YbVO3 (Pnma): calculated and measured properties

Volume. Calculations give 10.59 Å³/atom with PBEsol, 10.86 Å³/atom with r2SCAN, 11.31 Å³/atom with PET-OMat-S (machine-learned potential) and 10.96 Å³/atom with r²SCAN+U. In the lab it is 10.99 Å³/atom (diffraction).